Relaxed structures from a DFT study of Ti on La's site in LaAlO3 (R-3c)

They can include metastable forms and reference structures, such as a clean host or a free molecule. Learned potentials proposed many of the starting structures, and made any amorphous part.

A periodic cell (Al16La15O48Ti, charge +1), relaxed in HSE06 with forces of up to 0.12 eV/Å left:
80
Lattice="-5.3688 3.0997 8.7405 -5.3688 -3.0997 -8.7405 0 -6.1993 8.7405" pbc="T T T"
Ti -5.069 -3.935 -5.663
Al -8.019 -1.556 -4.372
O -5.218 -4.356 -3.758
O -6.748 -2.194 -3.177
O -4.003 -2.059 -3.069
Al -5.372 -3.036 -2.248
O -6.698 -4.076 -1.317
O -4.054 -3.948 -1.179
La -8.032 -1.544 -1.132
La -2.73 -1.507 -1.122
La -5.351 -6.222 -1.015
O -5.486 -1.661 -0.893
Al -8.025 -4.665 -0.02
Al -10.707 0.008 0.052
O -2.519 -2.982 0.945
O -5.167 -7.644 0.993
O -6.652 -5.425 1.021
O -7.823 -3.031 0.964
O -9.312 -0.796 1.046
O -3.828 -0.676 1.028
La -5.324 -3.148 1.065
O -3.986 -5.249 1.201
O -6.614 -0.6 1.315
O -0.991 -0.671 1.589
Al -7.962 -1.572 2.096
Al -5.365 -6.223 2.21
Al -2.646 -1.536 2.228
O -9.566 -2.46 2.976
O -4.083 -2.43 3.096
O -6.8 -6.978 3.166
La -8.024 -4.696 3.279
La -2.721 -4.675 3.285
O -5.548 -4.647 3.328
O -1.358 -2.372 3.339
La -5.294 0.018 3.31
O -4.017 -6.792 3.361
O -6.846 -2.272 3.381
O -8.629 -0.121 3.357
O -2.847 -0.082 3.434
Al -2.769 -7.73 4.376
Al -0.061 -3.213 4.402
Al -5.366 -3.089 4.365
La -5.413 -6.214 5.402
O -7.992 -6.079 5.352
O -2.432 -6.117 5.397
O -3.942 -3.864 5.373
O -9.338 -3.731 5.391
O -5.199 -1.496 5.368
O -6.74 0.681 5.36
La -8.024 -1.548 5.496
La -2.675 -1.535 5.459
O -6.647 -3.759 5.618
O -4.039 0.921 5.605
O -1.256 -3.704 5.698
Al -5.378 -0.02 6.537
Al -2.686 -4.653 6.58
Al -8.062 -4.643 6.559
O -4.124 -5.555 7.436
O -9.484 -5.547 7.491
O -6.712 -0.95 7.521
La -5.344 -3.164 7.634
O -6.786 -5.483 7.705
O -4.037 -0.773 7.681
O -8.177 -3.199 7.763
O -2.861 -3.191 7.768
O -5.578 1.473 7.767
O -1.453 -5.483 7.852
Al -5.344 -6.189 8.744
Al -8.052 -1.567 8.716
O -5.196 -4.561 9.704
La -5.412 -0.142 9.674
La -8.068 -4.653 9.836
O -6.678 -2.322 9.812
La -2.643 -4.622 9.895
O -3.973 -2.18 9.996
Al -5.377 -3.135 10.932
O -6.788 -4.124 11.851
O -4.086 -3.918 12.056
O -5.544 -1.688 12.173
La -5.357 -3.164 14.21

A periodic cell (Al16La15O48Ti, net moment 1 μB), relaxed in HSE06:
80
Lattice="-5.3688 3.0997 8.7405 -5.3688 -3.0997 -8.7405 0 -6.1993 8.7405" pbc="T T T"
Al -5.371 -3.094 -8.705
Ti -5.157 -3.874 -5.747
Al -8.022 -1.556 -4.372
Al -2.76 -1.569 -4.386
O -5.219 -4.431 -3.64
O -6.765 -2.229 -3.173
O -4.002 -2.07 -3.076
Al -5.368 -3.075 -2.264
O -6.697 -4.086 -1.281
O -4.039 -3.937 -1.163
La -8.024 -1.553 -1.118
La -2.724 -1.525 -1.123
La -5.357 -6.214 -1.041
O -5.502 -1.669 -0.909
Al -8.034 -4.663 -0.013
O -2.519 -2.987 0.937
O -5.171 -7.635 0.974
O -6.674 -5.433 1.039
O -7.831 -3.02 0.973
La -5.33 -3.127 1.077
O -9.414 -0.83 1.121
O -3.926 -0.72 1.058
O -4.006 -5.231 1.202
O -6.683 -0.579 1.266
O -1.178 -0.584 1.423
Al -5.366 -6.222 2.208
Al -7.99 -1.565 2.159
Al -2.658 -1.529 2.196
O -9.447 -2.495 3.095
O -4.015 -2.479 3.127
O -6.78 -7.013 3.168
O -3.995 -6.804 3.333
La -8.028 -4.69 3.282
O -5.553 -4.667 3.344
La -2.705 -4.681 3.29
O -6.743 -2.26 3.343
O -1.281 -2.307 3.261
La -5.319 0.01 3.299
O -8.488 -0.108 3.363
O -2.865 -0.085 3.43
Al -5.356 -3.092 4.371
O -7.966 -6.083 5.348
La -5.399 -6.232 5.408
O -2.438 -6.123 5.376
O -3.983 -3.897 5.402
O -5.162 -1.49 5.365
O -6.731 0.685 5.382
O -9.379 -3.805 5.468
La -8.065 -1.535 5.453
La -2.657 -1.525 5.45
O -6.686 -3.717 5.6
O -1.309 -3.672 5.635
O -4.047 0.945 5.601
Al -5.376 -0.02 6.545
Al -2.688 -4.654 6.567
Al -8.055 -4.649 6.569
O -9.43 -5.604 7.537
O -4.08 -5.592 7.464
O -6.704 -0.972 7.517
La -5.359 -3.15 7.63
O -6.744 -5.464 7.671
O -4.026 -0.752 7.684
O -1.402 -5.434 7.761
O -8.189 -3.214 7.791
O -2.871 -3.191 7.766
O -5.582 1.468 7.763
Al -5.354 -6.194 8.739
Al -8.047 -1.564 8.72
O -5.192 -4.558 9.698
La -5.391 -0.09 9.742
O -6.688 -2.316 9.832
La -8.076 -4.658 9.859
La -2.636 -4.642 9.891
O -3.992 -2.155 9.989
Al -5.371 -3.125 10.928
O -6.749 -4.111 11.865
O -4.066 -3.9 12.044
O -5.539 -1.669 12.173
Al -5.381 -0.057 13.142
La -5.358 -3.143 14.214

A periodic cell (Al16La15O48Ti, charge -1, net moment 2 μB), relaxed in HSE06 with forces of up to 0.10 eV/Å left:
80
Lattice="-5.3688 3.0997 8.7405 -5.3688 -3.0997 -8.7405 0 -6.1993 8.7405" pbc="T T T"
Ti -5.868 -3.054 -6.014
Al -5.351 -6.147 -4.374
Al -8.021 -1.568 -4.363
Al -2.704 -1.58 -4.368
O -4.111 -2.232 -3.311
O -5.324 -4.732 -3.143
O -6.883 -2.429 -3.098
Al -5.356 -3.11 -2.212
O -3.867 -3.761 -1.152
La -5.35 -6.197 -1.1
La -8.031 -1.577 -1.093
O -5.39 -1.551 -1.084
La -2.697 -1.56 -1.108
O -6.56 -3.965 -0.939
Al -5.374 -0.009 0.004
O -4.187 -5.327 0.998
O -6.896 -0.687 0.961
O -1.52 -0.654 0.965
O -5.369 -7.751 1.079
O -8.095 -3.081 1.08
La -5.384 -3.119 1.088
O -2.617 -3.121 1.133
O -6.872 -5.508 1.247
O -4.198 -0.92 1.221
O -9.612 -0.822 1.327
Al -5.358 -6.233 2.21
Al -2.705 -1.579 2.195
Al -8.09 -1.532 2.227
O -6.524 -2.272 3.123
O -3.821 -6.847 3.161
O -1.119 -2.097 3.169
O -5.398 -4.701 3.329
La -2.675 -4.684 3.286
La -8.041 -4.633 3.311
O -7.907 -0.016 3.317
La -5.376 -0.012 3.288
O -2.711 -0.005 3.27
O -6.513 -7.191 3.375
O -9.167 -2.485 3.448
O -3.842 -2.461 3.416
Al -5.366 -3.114 4.387
O -1.511 -3.771 5.312
La -5.352 -6.285 5.444
O -7.976 -6.201 5.447
O -6.878 -3.738 5.361
O -5.358 -1.535 5.439
La -2.632 -1.542 5.444
O -4.165 0.882 5.352
O -2.67 -6.193 5.463
La -8.102 -1.507 5.453
O -9.56 -4.036 5.581
O -4.194 -3.981 5.611
O -6.833 0.711 5.621
Al -8.039 -4.655 6.56
Al -2.682 -4.653 6.553
Al -5.354 -0.012 6.564
O -6.535 -5.315 7.529
O -1.16 -5.347 7.497
O -3.862 -0.715 7.505
La -5.383 -3.104 7.63
O -8.098 -3.106 7.652
O -2.661 -3.121 7.665
O -5.344 1.521 7.697
O -9.213 -5.557 7.782
O -3.853 -5.536 7.79
O -6.547 -0.888 7.776
Al -10.72 -6.205 8.718
Al -2.691 -1.555 8.743
Al -8.046 -1.567 8.756
O -4.185 -2.251 9.701
La -2.717 -4.617 9.835
La -8.087 -4.694 9.883
O -5.338 -4.679 9.861
O -6.871 -2.47 9.943
La -5.36 0.011 9.867
Al -5.371 -3.101 10.925
O -3.858 -3.751 11.917
O -5.411 -1.512 11.983
O -6.536 -3.954 12.158
La -5.365 -3.109 14.187

A periodic cell (Al16La15O48Ti, charge -3), relaxed in HSE06 with forces of up to 0.11 eV/Å left:
80
Lattice="-5.3688 3.0997 8.7405 -5.3688 -3.0997 -8.7405 0 -6.1993 8.7405" pbc="T T T"
Ti -5.95 -2.981 -6.054
Al -5.349 -6.129 -4.375
Al -8.03 -1.564 -4.356
Al -2.707 -1.59 -4.371
O -4.102 -2.235 -3.3
O -5.315 -4.724 -3.152
O -6.879 -2.429 -3.105
Al -5.352 -3.115 -2.215
O -3.868 -3.784 -1.156
La -5.362 -6.197 -1.099
La -8.03 -1.577 -1.086
O -5.387 -1.563 -1.077
La -2.689 -1.572 -1.116
O -6.563 -3.967 -0.944
Al -5.371 -0.012 0.004
O -4.18 -5.354 0.993
O -6.898 -0.684 0.961
O -1.517 -0.686 0.954
O -5.37 -7.771 1.096
O -8.076 -3.082 1.096
La -5.386 -3.125 1.099
O -2.645 -3.121 1.127
O -6.86 -5.507 1.234
O -4.203 -0.913 1.231
O -9.621 -0.828 1.309
Al -5.356 -6.227 2.207
Al -2.714 -1.59 2.195
Al -8.101 -1.523 2.232
O -6.522 -2.253 3.14
O -3.838 -6.857 3.171
O -1.129 -2.092 3.166
O -5.399 -4.687 3.308
La -2.676 -4.682 3.296
La -8.051 -4.636 3.295
O -7.928 -0.012 3.31
La -5.38 -0.008 3.288
O -2.694 -0.001 3.26
O -6.524 -7.171 3.382
O -3.845 -2.446 3.428
O -9.164 -2.481 3.456
Al -5.365 -3.114 4.387
O -1.506 -3.766 5.32
O -4.16 0.867 5.346
La -5.339 -6.271 5.443
O -6.872 -3.754 5.354
O -7.989 -6.205 5.452
O -2.65 -6.205 5.47
O -5.34 -1.555 5.466
La -8.081 -1.522 5.46
La -2.639 -1.546 5.459
O -9.555 -4.018 5.593
O -4.189 -4.002 5.598
O -6.823 0.688 5.6
Al -8.035 -4.657 6.56
Al -2.68 -4.657 6.555
Al -5.351 -0.011 6.564
O -6.529 -5.336 7.513
O -1.158 -5.338 7.503
O -3.865 -0.696 7.529
La -5.365 -3.114 7.646
O -2.683 -3.11 7.649
O -8.073 -3.111 7.657
O -5.348 1.537 7.666
O -3.852 -5.552 7.779
O -9.207 -5.546 7.788
O -6.547 -0.878 7.783
Al -10.711 -6.21 8.706
Al -2.691 -1.556 8.749
Al -8.045 -1.568 8.756
O -4.181 -2.237 9.717
O -5.354 -4.672 9.85
La -2.696 -4.636 9.84
La -8.068 -4.68 9.883
La -5.365 0.017 9.867
O -6.862 -2.444 9.952
Al -5.368 -3.1 10.925
O -3.875 -3.761 11.926
O -5.403 -1.512 11.998
O -6.547 -3.955 12.145
La -5.372 -3.096 14.177

A periodic cell (Al16La15O48Ti, charge -3, net moment 2 μB), relaxed in HSE06:
80
Lattice="-5.3688 3.0997 8.7405 -5.3688 -3.0997 -8.7405 0 -6.1993 8.7405" pbc="T T T"
Ti -5.878 -3.034 -6.01
Al -5.349 -6.138 -4.371
Al -8.023 -1.571 -4.362
Al -2.708 -1.588 -4.374
O -4.115 -2.243 -3.324
O -5.331 -4.718 -3.163
O -6.888 -2.431 -3.095
Al -5.356 -3.114 -2.218
O -3.866 -3.785 -1.167
La -5.358 -6.196 -1.098
La -8.032 -1.566 -1.084
O -5.375 -1.562 -1.08
La -2.69 -1.568 -1.112
O -6.56 -3.971 -0.941
Al -5.374 -0.014 0.002
O -4.182 -5.352 0.982
O -6.893 -0.684 0.96
O -1.52 -0.659 0.967
O -5.369 -7.77 1.103
O -8.078 -3.087 1.098
La -5.383 -3.123 1.099
O -2.656 -3.113 1.125
O -6.87 -5.524 1.232
O -4.201 -0.901 1.233
O -9.613 -0.837 1.315
Al -5.355 -6.236 2.206
Al -2.706 -1.575 2.197
Al -8.094 -1.527 2.23
O -6.522 -2.251 3.141
O -3.82 -6.85 3.158
O -1.123 -2.111 3.163
O -5.393 -4.685 3.3
La -2.675 -4.674 3.3
La -8.047 -4.64 3.295
O -7.934 -0.011 3.306
La -5.377 -0.008 3.291
O -2.684 -0.002 3.267
O -6.515 -7.174 3.385
O -3.846 -2.438 3.428
O -9.165 -2.476 3.458
Al -5.366 -3.115 4.385
O -1.507 -3.768 5.324
O -4.168 0.864 5.342
La -5.346 -6.273 5.439
O -8.005 -6.206 5.449
O -6.872 -3.761 5.351
O -2.658 -6.208 5.473
O -5.348 -1.556 5.468
La -8.078 -1.524 5.464
La -2.648 -1.548 5.464
O -9.556 -4.012 5.6
O -4.19 -4 5.595
O -6.83 0.687 5.604
Al -8.039 -4.659 6.559
Al -2.681 -4.656 6.552
Al -5.355 -0.009 6.565
O -6.533 -5.341 7.51
O -1.163 -5.329 7.511
O -3.864 -0.689 7.527
La -5.374 -3.109 7.64
O -2.687 -3.107 7.648
O -8.061 -3.111 7.657
O -5.351 1.541 7.673
O -9.212 -5.542 7.792
O -3.856 -5.543 7.78
O -6.546 -0.873 7.789
Al -10.718 -6.203 8.722
Al -2.69 -1.552 8.748
Al -8.046 -1.565 8.755
O -4.183 -2.24 9.712
O -5.361 -4.666 9.842
La -2.729 -4.619 9.814
La -8.066 -4.675 9.876
La -5.369 0.004 9.865
O -6.864 -2.438 9.959
Al -5.369 -3.1 10.928
O -3.862 -3.771 11.904
O -5.388 -1.52 12.004
O -6.538 -3.961 12.147
La -5.372 -3.1 14.182

A periodic cell (Al16La15O48Ti, charge -3, net moment 2 μB), relaxed in HSE06:
80
Lattice="-5.3688 3.0997 8.7405 -5.3688 -3.0997 -8.7405 0 -6.1993 8.7405" pbc="T T T"
Al -5.367 -3.088 -8.71
Ti -5.187 -3.787 -5.714
Al -8.014 -1.562 -4.378
Al -2.748 -1.562 -4.387
O -5.217 -4.492 -3.511
O -6.779 -2.271 -3.181
O -4.019 -2.066 -3.093
Al -5.375 -3.076 -2.253
O -6.701 -4.077 -1.24
La -5.368 -6.188 -1.075
O -4.025 -3.886 -1.137
La -8.041 -1.542 -1.11
La -2.699 -1.54 -1.105
O -5.529 -1.645 -0.938
Al -8.045 -4.654 -0.007
O -5.199 -7.611 0.926
O -7.878 -3 0.95
O -2.534 -2.999 0.953
O -6.711 -5.414 1.095
La -5.353 -3.108 1.079
O -9.407 -0.787 1.106
O -3.996 -0.759 1.082
O -4.032 -5.222 1.197
O -6.715 -0.565 1.229
O -1.277 -0.588 1.301
Al -5.367 -6.233 2.207
Al -8.03 -1.546 2.169
Al -2.667 -1.527 2.197
O -9.413 -2.523 3.119
O -4.021 -2.497 3.146
O -6.738 -7.069 3.178
O -3.98 -6.86 3.279
La -8.037 -4.672 3.278
La -2.694 -4.654 3.278
O -6.717 -2.297 3.28
O -1.33 -2.322 3.27
La -5.357 0.014 3.284
O -5.527 -4.703 3.389
O -8.327 -0.095 3.396
O -2.902 -0.087 3.421
Al -5.367 -3.088 4.369
Al -0.011 -3.121 4.386
O -7.923 -6.089 5.349
O -2.495 -6.096 5.344
O -5.208 -1.458 5.335
La -5.375 -6.216 5.422
La -2.665 -1.527 5.442
O -6.737 0.748 5.444
O -9.407 -3.85 5.474
O -4.025 -3.869 5.462
La -8.068 -1.533 5.455
O -6.72 -3.682 5.581
O -1.337 -3.674 5.609
O -4.051 0.963 5.588
Al -5.374 -0.004 6.547
Al -8.055 -4.643 6.562
Al -2.688 -4.647 6.565
O -9.396 -5.608 7.535
O -4.038 -5.607 7.504
O -6.706 -0.959 7.525
O -6.711 -5.42 7.65
La -5.357 -3.115 7.64
O -4.019 -0.774 7.643
O -1.356 -5.435 7.678
O -8.206 -3.192 7.778
O -2.837 -3.204 7.796
O -5.537 1.459 7.773
Al -5.362 -6.189 8.738
Al -8.057 -1.551 8.728
O -5.188 -4.556 9.709
O -6.715 -2.331 9.838
La -5.385 -0.05 9.788
La -2.635 -4.66 9.885
La -8.081 -4.636 9.86
O -4.02 -2.139 9.969
Al -5.367 -3.111 10.929
O -6.712 -4.086 11.887
O -4.028 -3.868 12.025
O -5.534 -1.656 12.163
La -5.378 -3.121 14.209

A periodic cell (Al16La15O48Ti, charge +1), relaxed in DD-RSH-CAM with forces of up to 0.11 eV/Å left:
80
Lattice="-5.3688 3.0997 8.7405 -5.3688 -3.0997 -8.7405 0 -6.1993 8.7405" pbc="T T T"
Ti -5.051 -3.958 -5.659
Al -8.02 -1.555 -4.373
O -5.219 -4.356 -3.77
O -6.749 -2.184 -3.174
O -4.001 -2.057 -3.066
Al -5.371 -3.027 -2.252
O -6.697 -4.064 -1.318
O -4.06 -3.95 -1.178
La -8.033 -1.542 -1.138
La -2.732 -1.509 -1.12
La -5.354 -6.22 -1.014
O -5.48 -1.656 -0.894
Al -8.023 -4.668 -0.023
Al -10.701 0.007 0.061
O -2.523 -2.986 0.949
O -5.177 -7.635 0.988
O -6.644 -5.412 1.018
O -7.827 -3.033 0.956
O -9.299 -0.791 1.043
O -3.818 -0.675 1.033
La -5.316 -3.142 1.068
O -3.984 -5.251 1.193
O -6.614 -0.607 1.311
O -0.973 -0.681 1.602
Al -7.957 -1.578 2.085
Al -5.365 -6.223 2.212
Al -2.639 -1.537 2.235
O -9.573 -2.463 2.97
O -4.081 -2.423 3.103
O -6.813 -6.954 3.168
La -8.02 -4.7 3.277
La -2.727 -4.676 3.282
O -5.538 -4.641 3.326
O -1.359 -2.38 3.346
La -5.29 0.016 3.307
O -4.02 -6.788 3.363
O -6.851 -2.277 3.372
O -8.634 -0.13 3.354
O -2.847 -0.077 3.432
Al -2.776 -7.724 4.38
Al -0.068 -3.229 4.4
Al -5.366 -3.088 4.365
La -5.414 -6.21 5.406
O -8.004 -6.078 5.357
O -2.44 -6.114 5.402
O -3.941 -3.854 5.378
O -9.343 -3.732 5.389
O -5.211 -1.495 5.364
O -6.737 0.69 5.359
La -8.023 -1.542 5.497
La -2.674 -1.532 5.456
O -6.654 -3.76 5.608
O -4.041 0.913 5.605
O -1.255 -3.713 5.697
Al -5.379 -0.024 6.536
Al -2.688 -4.653 6.582
Al -8.06 -4.644 6.56
O -4.121 -5.547 7.447
O -9.485 -5.537 7.497
O -6.715 -0.945 7.522
La -5.346 -3.174 7.634
O -6.788 -5.484 7.709
O -4.04 -0.784 7.678
O -8.179 -3.195 7.754
O -2.846 -3.192 7.766
O -5.568 1.473 7.766
O -1.448 -5.49 7.856
Al -5.343 -6.188 8.744
Al -8.051 -1.57 8.713
O -5.202 -4.57 9.712
La -5.418 -0.144 9.665
La -8.068 -4.648 9.839
O -6.673 -2.32 9.809
La -2.645 -4.622 9.897
O -3.969 -2.188 9.995
Al -5.378 -3.139 10.929
O -6.794 -4.12 11.857
O -4.096 -3.92 12.062
O -5.542 -1.694 12.171
La -5.36 -3.169 14.214

A periodic cell (Al16La15O48Ti, net moment 1 μB), relaxed in DD-RSH-CAM:
80
Lattice="-5.3688 3.0997 8.7405 -5.3688 -3.0997 -8.7405 0 -6.1993 8.7405" pbc="T T T"
Al -5.371 -3.095 -8.701
Ti -5.149 -3.883 -5.743
Al -8.023 -1.555 -4.372
Al -2.763 -1.568 -4.386
O -5.221 -4.433 -3.639
O -6.762 -2.223 -3.175
O -4 -2.076 -3.078
Al -5.368 -3.073 -2.267
O -6.701 -4.075 -1.282
O -4.04 -3.939 -1.162
La -8.023 -1.551 -1.12
La -2.723 -1.522 -1.124
La -5.356 -6.211 -1.04
O -5.493 -1.664 -0.913
Al -8.033 -4.664 -0.014
O -2.524 -2.989 0.94
O -5.184 -7.631 0.974
O -6.671 -5.423 1.04
O -7.842 -3.019 0.97
La -5.33 -3.13 1.076
O -9.413 -0.823 1.128
O -3.922 -0.718 1.058
O -4.001 -5.238 1.198
O -6.681 -0.588 1.264
O -1.172 -0.593 1.423
Al -5.366 -6.22 2.209
Al -7.989 -1.567 2.156
Al -2.654 -1.528 2.197
O -9.452 -2.491 3.093
O -4.016 -2.47 3.129
O -6.789 -6.994 3.17
O -4 -6.809 3.332
La -8.026 -4.689 3.283
O -5.54 -4.665 3.345
La -2.707 -4.682 3.291
O -6.747 -2.269 3.337
O -1.279 -2.308 3.262
La -5.317 0.012 3.299
O -8.478 -0.111 3.365
O -2.862 -0.079 3.427
Al -5.356 -3.092 4.371
La -5.399 -6.231 5.41
O -7.975 -6.084 5.353
O -2.451 -6.121 5.379
O -3.98 -3.887 5.406
O -5.175 -1.49 5.363
La -2.657 -1.527 5.447
O -6.729 0.693 5.385
O -9.378 -3.803 5.466
La -8.066 -1.536 5.453
O -6.683 -3.725 5.598
O -1.306 -3.68 5.631
O -4.045 0.936 5.601
Al -5.376 -0.023 6.544
Al -2.689 -4.653 6.568
Al -8.055 -4.649 6.569
O -9.434 -5.596 7.542
O -4.083 -5.581 7.469
O -6.707 -0.964 7.52
La -5.356 -3.151 7.63
O -6.747 -5.465 7.673
O -4.029 -0.762 7.682
O -1.403 -5.442 7.761
O -8.182 -3.213 7.786
O -2.857 -3.191 7.765
O -5.571 1.466 7.765
Al -5.354 -6.193 8.739
Al -8.047 -1.566 8.719
O -5.202 -4.561 9.703
La -5.393 -0.1 9.735
O -6.684 -2.315 9.829
La -8.079 -4.662 9.86
La -2.636 -4.646 9.891
O -3.988 -2.166 9.987
Al -5.371 -3.127 10.929
O -6.755 -4.103 11.867
O -4.071 -3.902 12.047
O -5.533 -1.668 12.17
Al -5.383 -0.061 13.142
La -5.361 -3.147 14.216

A periodic cell (Al16La15O48Ti, charge -1, net moment 2 μB), relaxed in DD-RSH-CAM:
80
Lattice="-5.3688 3.0997 8.7405 -5.3688 -3.0997 -8.7405 0 -6.1993 8.7405" pbc="T T T"
Ti -5.863 -3.054 -6.007
Al -5.351 -6.146 -4.375
Al -8.019 -1.568 -4.366
Al -2.703 -1.58 -4.366
O -4.102 -2.233 -3.299
O -5.335 -4.727 -3.15
O -6.875 -2.417 -3.097
Al -5.355 -3.11 -2.21
O -3.87 -3.776 -1.155
La -5.352 -6.195 -1.1
La -8.033 -1.576 -1.089
O -5.378 -1.555 -1.076
La -2.694 -1.561 -1.112
O -6.563 -3.961 -0.938
Al -5.375 -0.01 0.004
O -4.185 -5.338 0.997
O -6.89 -0.691 0.965
O -1.513 -0.658 0.972
O -5.376 -7.756 1.085
O -8.101 -3.084 1.082
La -5.386 -3.123 1.09
O -2.633 -3.116 1.126
O -6.872 -5.506 1.246
O -4.195 -0.908 1.226
O -9.6 -0.821 1.315
Al -5.36 -6.236 2.212
Al -2.706 -1.578 2.195
Al -8.091 -1.532 2.227
O -6.529 -2.279 3.124
O -3.824 -6.853 3.165
O -1.129 -2.121 3.166
O -5.389 -4.699 3.326
La -2.676 -4.682 3.288
La -8.038 -4.632 3.308
O -7.905 -0.015 3.317
La -5.38 -0.011 3.29
O -2.693 -0.008 3.273
O -6.521 -7.171 3.379
O -9.173 -2.48 3.443
O -3.848 -2.449 3.415
Al -5.367 -3.114 4.386
O -1.505 -3.776 5.316
O -4.16 0.875 5.349
La -5.353 -6.286 5.44
O -7.994 -6.199 5.444
O -6.872 -3.746 5.363
La -8.104 -1.505 5.448
O -5.363 -1.538 5.441
La -2.63 -1.54 5.445
O -2.675 -6.192 5.462
O -9.554 -4.023 5.583
O -4.189 -3.973 5.61
O -6.826 0.715 5.62
Al -8.039 -4.655 6.56
Al -2.682 -4.654 6.551
Al -5.354 -0.011 6.563
O -1.162 -5.352 7.498
O -6.54 -5.327 7.526
O -3.865 -0.718 7.506
La -5.385 -3.106 7.627
O -8.082 -3.11 7.657
O -2.659 -3.122 7.664
O -5.339 1.522 7.696
O -9.219 -5.546 7.783
O -3.857 -5.531 7.787
O -6.548 -0.884 7.778
Al -10.72 -6.204 8.718
Al -2.691 -1.555 8.743
Al -8.047 -1.567 8.756
O -4.184 -2.257 9.698
La -2.721 -4.614 9.828
La -8.089 -4.694 9.886
O -5.35 -4.674 9.853
O -6.868 -2.455 9.948
La -5.359 0.011 9.868
Al -5.372 -3.101 10.924
O -3.861 -3.764 11.909
O -5.396 -1.518 11.988
O -6.537 -3.949 12.158
La -5.367 -3.11 14.189

A periodic cell (Al16La15O48Ti, charge -3), relaxed in DD-RSH-CAM:
80
Lattice="-5.3688 3.0997 8.7405 -5.3688 -3.0997 -8.7405 0 -6.1993 8.7405" pbc="T T T"
Ti -5.929 -2.997 -6.044
Al -5.347 -6.127 -4.374
Al -8.028 -1.568 -4.359
Al -2.708 -1.591 -4.37
O -4.093 -2.237 -3.292
O -5.322 -4.722 -3.154
O -6.875 -2.425 -3.104
Al -5.351 -3.115 -2.216
O -3.871 -3.791 -1.155
La -5.358 -6.193 -1.099
La -8.029 -1.575 -1.087
O -5.381 -1.563 -1.075
La -2.692 -1.568 -1.115
O -6.567 -3.965 -0.944
Al -5.374 -0.013 0.002
O -4.176 -5.361 0.993
O -6.894 -0.687 0.964
O -1.514 -0.678 0.962
O -5.372 -7.773 1.102
O -8.08 -3.084 1.098
La -5.386 -3.127 1.101
O -2.656 -3.117 1.126
O -6.862 -5.515 1.229
O -4.199 -0.901 1.231
O -9.617 -0.83 1.306
Al -5.355 -6.232 2.207
Al -2.715 -1.586 2.195
Al -8.102 -1.522 2.234
O -6.527 -2.256 3.148
O -3.836 -6.858 3.173
O -1.135 -2.103 3.166
O -5.395 -4.689 3.304
La -2.674 -4.68 3.296
La -8.05 -4.637 3.293
O -7.926 -0.011 3.31
La -5.381 -0.008 3.292
O -2.684 -0.002 3.263
O -6.525 -7.175 3.376
O -3.85 -2.438 3.425
O -9.167 -2.476 3.456
Al -5.365 -3.115 4.386
O -1.5 -3.769 5.325
O -4.156 0.86 5.346
La -5.34 -6.27 5.442
O -7.998 -6.207 5.449
O -6.865 -3.764 5.356
O -2.653 -6.205 5.471
O -5.347 -1.556 5.467
La -8.081 -1.523 5.462
La -2.641 -1.546 5.461
O -9.547 -4.01 5.594
O -4.183 -3.996 5.592
O -6.819 0.69 5.599
Al -8.036 -4.659 6.56
Al -2.68 -4.656 6.553
Al -5.352 -0.009 6.564
O -6.536 -5.343 7.516
O -1.164 -5.335 7.511
O -3.87 -0.698 7.532
La -5.375 -3.108 7.639
O -8.063 -3.11 7.656
O -2.684 -3.111 7.651
O -5.346 1.541 7.667
O -9.214 -5.541 7.787
O -3.859 -5.54 7.777
O -6.554 -0.869 7.781
Al -10.712 -6.207 8.708
Al -2.691 -1.553 8.748
Al -8.046 -1.567 8.757
O -4.175 -2.249 9.715
O -5.357 -4.668 9.844
La -2.71 -4.632 9.828
La -8.068 -4.676 9.882
La -5.37 0.01 9.866
O -6.858 -2.437 9.951
Al -5.369 -3.099 10.926
O -3.873 -3.771 11.915
O -5.391 -1.515 12.002
O -6.548 -3.953 12.141
La -5.371 -3.098 14.176

A periodic cell (Al16La15O48Ti, charge -3, net moment 2 μB), relaxed in DD-RSH-CAM:
80
Lattice="-5.3688 3.0997 8.7405 -5.3688 -3.0997 -8.7405 0 -6.1993 8.7405" pbc="T T T"
Ti -5.871 -3.036 -6.003
Al -5.348 -6.137 -4.371
Al -8.022 -1.572 -4.363
Al -2.709 -1.589 -4.374
O -4.106 -2.244 -3.314
O -5.332 -4.716 -3.166
O -6.882 -2.427 -3.098
Al -5.355 -3.114 -2.219
O -3.869 -3.792 -1.166
La -5.359 -6.193 -1.097
La -8.033 -1.568 -1.084
O -5.374 -1.561 -1.079
La -2.69 -1.57 -1.112
O -6.565 -3.97 -0.944
Al -5.376 -0.015 0.001
O -4.178 -5.358 0.984
O -6.887 -0.687 0.965
O -1.515 -0.658 0.974
O -5.371 -7.774 1.109
O -8.076 -3.091 1.1
La -5.382 -3.125 1.098
O -2.66 -3.11 1.123
O -6.868 -5.526 1.228
O -4.195 -0.892 1.23
O -9.602 -0.839 1.304
Al -5.355 -6.239 2.207
Al -2.706 -1.574 2.197
Al -8.095 -1.527 2.231
O -6.527 -2.253 3.148
O -3.825 -6.854 3.163
O -1.133 -2.127 3.167
O -5.391 -4.683 3.297
La -2.674 -4.675 3.299
La -8.047 -4.642 3.294
O -7.936 -0.01 3.306
La -5.378 -0.006 3.293
O -2.675 -0.002 3.266
O -6.521 -7.164 3.384
O -3.852 -2.431 3.424
O -9.17 -2.473 3.455
Al -5.366 -3.114 4.384
O -1.501 -3.772 5.33
O -4.163 0.86 5.343
La -5.346 -6.27 5.438
O -6.864 -3.769 5.354
O -8.01 -6.207 5.451
O -2.659 -6.207 5.475
O -5.35 -1.557 5.47
La -8.077 -1.526 5.463
La -2.649 -1.547 5.465
O -9.549 -4.005 5.599
O -4.182 -3.994 5.589
O -6.825 0.688 5.599
Al -8.039 -4.659 6.56
Al -2.681 -4.656 6.551
Al -5.356 -0.008 6.564
O -6.54 -5.347 7.514
O -1.17 -5.33 7.519
O -3.87 -0.692 7.532
La -5.379 -3.108 7.637
O -2.689 -3.108 7.647
O -8.058 -3.111 7.657
O -5.352 1.544 7.671
O -9.219 -5.536 7.789
O -3.862 -5.537 7.777
O -6.551 -0.869 7.785
Al -10.719 -6.202 8.723
Al -2.689 -1.551 8.748
Al -8.047 -1.565 8.754
O -4.179 -2.246 9.713
O -5.362 -4.665 9.839
La -2.735 -4.614 9.809
La -8.064 -4.67 9.878
La -5.369 0.002 9.864
O -6.858 -2.431 9.955
Al -5.369 -3.1 10.928
O -3.865 -3.778 11.902
O -5.382 -1.524 12.006
O -6.541 -3.959 12.142
La -5.374 -3.1 14.181
